crystal & symmetry & functional & remark & mean atomic volume [Å³ per atom] & measured \\
\hline
ordered Mg$_{1.5}$Cd$_{0.5}$Cu$_{3}$Ga & P3m1 & SevenNet-l3i5 (machine-learned potential) & - & 15 & - \\
Au4Bi4O4Se3S & Imm2 & SevenNet-l3i5 (machine-learned potential) & - & 20 & - \\
Ca$_{4}$Cd$_{3}$CuO$_{8}$ & I4/mmm & PBEsol & - & 13 & - \\
Co$_{2}$ZrGe$_{2}$ & Fmmm & r2SCAN & - & 14 & - \\
SrAl$_{2}$Ge$_{2}$O$_{8}$ & P$\bar{3}$ & rigid-ion Morse (force field) & - & 14 & - \\
ScNbO4 & C2/c & MACE-MPA-0 (machine-learned potential) & - & 11 & - \\
Rb$_{2}$SrCr$_{2}$O$_{8}$ & R$\bar{3}$m & SOGGA & - & 16 & - \\
ordered Hg$_{0.4}$Zn$_{0.6}$Se$_{0.2}$S$_{0.6}$Te$_{0.2}$ & Pm & Stillinger-Weber (force field) & - & 24 & - \\
ordered Mg$_{0.5}$Zn$_{0.5}$Te & Pm & PET-OMat-S+D3(BJ) (machine-learned potential) & - & 31 & - \\
Sb$_{3}$As$_{5}$Te$_{6}$ & Pm & PBEsol & doubtful: it relaxed to a cell whose proportions differ from the given one's by over 8% & 27 & - \\
Zr2Ti2C3 & C2/m & SevenNet-l3i5 (machine-learned potential) & - & 14 & - \\
Mg5IrPd4 & P4/mmm & r2SCAN & - & 15 & - \\
Mg$_{6}$Sn$_{2}$O & P$\bar{3}$m1 & PBEsol & - & 19 & - \\
MnFe & R-3m & LDA & - & 10 & - \\
L21 ThAu$_{2}$In & - & r2SCAN & - & 23 & volume 22.09 Å³/atom (diffraction) \\
Cs$_{2}$Ga$_{2}$P$_{2}$O & C2/m & r2SCAN & - & 25 & - \\
CsRbCaCl$_{4}$ & I4mm & PET-MAD-S 1.6 (machine-learned potential) & - & 35 & - \\
Nb$_{5}$Au & Cmmm & r²SCAN+SOC & - & 18 & - \\
Sc$_{5}$GeSe$_{5}$ & C2/m & PET-OMat-S (machine-learned potential) & - & 22 & - \\
Ag$_{2}$CdSiS$_{3}$Se & Cm & r²SCAN+rVV10 & - & 23 & - \\
Ba$_{3}$As$_{2}$S$_{8}$ & P$\bar{3}$m1 & PET-OMat-S (machine-learned potential) & - & 28 & - \\
MgZr5ScSn & Amm2 & PBEsol & - & 22 & - \\
Y$_{2}$Au$_{2}$Hg$_{3}$ & C2/m & HSE12 & - & 23 & - \\
Ca2MgHg3O6 & C2/m & MACE-MPA-0+D3(BJ) (machine-learned potential) & - & 16 & - \\
Ni$_{2}$BiSbAs$_{2}$ & P2$_{1}$ & r2SCAN & - & 19 & - \\
ZnIn$_{2}$Se$_{2}$S$_{2}$ & Cmm2 & PET-OMat-S (machine-learned potential) & - & 27 & - \\
normal spinel Mg$_{2}$SnO$_{4}$ & Fd$\bar{3}$m & MACE-MPA-0 (machine-learned potential) & - & 12 & - \\
Ir$_{3}$Ni & P4/mmm & PET-OMat-S (machine-learned potential) & - & 14 & - \\
CuInSn & P4/nmm & MACE-MPA-0 (machine-learned potential) & - & 23 & - \\
Sc$_{2}$HfZr$_{2}$Co$_{2}$ & P1 & PET-OMat-S (machine-learned potential) & - & 20 & - \\
Ca2Co2BC & Imma & PBEsol & - & 16 & - \\
ordered Mg$_{0.5}$Cd$_{0.5}$S$_{0.75}$Se$_{0.25}$ & Pmmm & r²SCAN+D4 & - & 20 & - \\